According to PBE+D3, 8H hexagonal perovskite Ta<sub>3</sub>Ba<sub>4</sub>LiO<sub>12</sub> has an a of 5.797 Å and a c of 19.136 Å. In the lab, Ta3Ba4LiO12 (P63mc) shows a = 5.802, c = 19.085 Å (diffraction). At the HSE06 level, FeB-type PtY shows an a of 7.230 Å, a cell length b of 4.378 Å and a c of 5.626 Å.